Simulation summary

formula, space group, experiment, theory, average volume per atom [Å^3/atom]
HgCd2Se2S, Imm2, -, r2SCAN+rVV10, 27.4
O6Rb, "C2/c, no. 15", -, r2SCAN, 15.5
SrMg2Pd, Cmcm, -, r2SCAN, 25.4
Y3Ni2In3, P-62m, -, r2SCAN, 22.0
Al18Co8GeMn9, "C2/m, no. 12", -, r2SCAN, 12.8
Fe13Pt3, "Amm2, no. 38", -, r2SCAN, 12.7
As2Sn3Te6, "R-3m, no. 166", -, r2SCAN+rVV10, 29.9
Au7Cs4Sn2, "R-3m, no. 166", volume 30.41 Å³/atom (diffraction), r2SCAN, 31.6